Q: What does HSE give for tetragonal V3TaP2 [I4mm]?
A: The cell volume per atom is 13.2 Å³/atom.

Q: What does GGA-PBEsol give for Ta2Se [P4/nmm]?
A: The cell volume per atom is 18.5 Å³/atom.
Experiment gives it a volume of 18.67 Å³/atom (diffraction).

Task: estimate the WC result for tetragonal Ir2Ta2La [I4/mmm].
Answer: cell volume per atom 20.9 Å³/atom

Q: What does GGA-PBEsol give for orthorhombic La2In [Cmcm]?
A: The cell volume per atom is 31.5 Å³/atom.

Q: What does r²SCAN give for monoclinic Zn4MgSe4Te [Cm]?
A: The cell volume per atom is 24.6 Å³/atom.

Q: What does rev-vdW-DF2 give for Zr3Sb [Pm-3m]?
A: The cell volume per atom is 21.7 Å³/atom.

Q: What does MACE-MPA-0 (machine-learned potential) give for Sn3Si2 [I41/amd]?
A: The cell volume per atom is 28.6 Å³/atom.

Q: What does r²SCAN give for trigonal AlBNP [P3m1] (under uniaxial strain of -3% in the [1-100] direction)?
A: The cell volume per atom is 11.2 Å³/atom.

Q: What does r²SCAN give for SrHOI [P63mc] (at 1.5 GPa)?
A: The cell volume per atom is 21.9 Å³/atom.

Task: estimate the MACE-MPA-0 (machine-learned potential) result for tetragonal NbTiSc2Ge2 [P-4m2].
Answer: cell volume per atom 18.5 Å³/atom

Q: What does GGA-PBEsol give for monoclinic NbTaSn2O7 [Cm]?
A: The cell volume per atom is 13.8 Å³/atom.

Q: What does Stillinger-Weber (force field) give for monoclinic Zn2Hg2SeS3 [C2]?
A: The cell volume per atom is 23.2 Å³/atom.